Mo2Mn2VCo (C2/m) was studied in PET-OMat-S (machine-learned potential), where its bulk modulus equals 234 GPa. In experiments on undoped Ca3WO6 (P21/c), the band gap is 3.6 eV (powder, diffuse reflectance). Ta substituting for W (site 1 of 2) in Ca3WO6 (R-3) (1 in 4) was studied in HSE06, where its computed widest gap near the Fermi level equals 4.571 eV, its computed gap between filled and empty levels equals 0.397 eV, its net spin moment of the cell equals 1 μB and its largest spin moment on one atom equals 0.145 μB. The (001) surface of Ba3Au2Ge4 (C2/m) (9.0 Å film) was studied in optB88-vdW, where its computed band gap equals 0.0 eV. The (10-10) surface of MgLaCu (P-62m) (19.8 Å film) was studied in r2SCAN, where its mean distance to the nearest neighbour equals 2.884 Å, its distance between the film's outermost nuclei equals 18.91 Å and its shortest distance between two atoms equals 2.686 Å. The (110) surface of PtTa (#123) (5.9-Å-thick slab) was studied in r2SCAN+SOC, where its surface energy equals 2.7 J/m2. Within PBEsol+DMFT, a neutral Al vacancy (14-fold site) in ScFe4Al8 (I4/mmm) (26-atom cell) is found to have a largest lasting moment of a d shell in the paramagnet of 1.107 μB and a largest instantaneous moment of a d shell of 1.975 μB. The (10-11) surface of manganese (#166) (10.6-Å-thick slab) was studied in optPBE-vdW (remark: doubtful), where its magnetic moment equals 0.1 μB/atom. Within HSE06, a neutral Sr antisite on the Sn site (Sr_Sn) (8-fold site) in Au2Sn5Sr5 (#12) (36-atom supercell) (remark: doubtful: a label or description may not fit the structure that was computed) is found to have a density of states within about 0.4 eV of the Fermi level of 0.384 states/eV per atom. A neutral Te antisite on the Cr site (Te_Cr) in Cr2SnTe4 (#141) (vs. pure elements, 28 atoms/cell) was studied in r2SCAN, where its formation energy equals 1.8 eV. Within HISS+SOC, CaPt2Y (#123) is found to have a density of states within about 0.2 eV of the Fermi level of 0.357 states/eV per atom and a mean Fermi velocity of 8.796 10⁵ m/s. Within HSE06, Sr substituting for Ba in BaTaSe3 (P63/mmc) (1 in 6) is found to have a density of states within about 0.4 eV of the Fermi level of 0.227 states/eV per atom. Within r2SCAN+D3(BJ)-ATM, P substituting for O (4-fold site) in fergusonite LuNbO4 (C2/c) (3.12% P) is found to have a net spin moment of the cell of 1 μB and a largest spin moment on one atom of 0.408 μB. The (100) surface of F4KMoNaO2 (#129) (6.0-Å-thick slab) was studied in HISS, where its computed band gap equals 5.0 eV. GaRu2W (#123) was studied in LDA, where its density of states within about 0.2 eV of the Fermi level equals 0.607 states/eV per atom and its mean Fermi velocity equals 4.835 10⁵ m/s. Within SevenNet-l3i5 (machine-learned potential), the (110) surface of BrCl4Na5 (#12) (11.4-Å-thick slab) is found to have a surface energy of 0.3 J/m2. A neutral F-site vacancy (V_F) in AgCuF6 (#149) (vs. pure elements, 24 atoms/cell) was studied in PBEsol, where its formation energy equals 1.1 eV.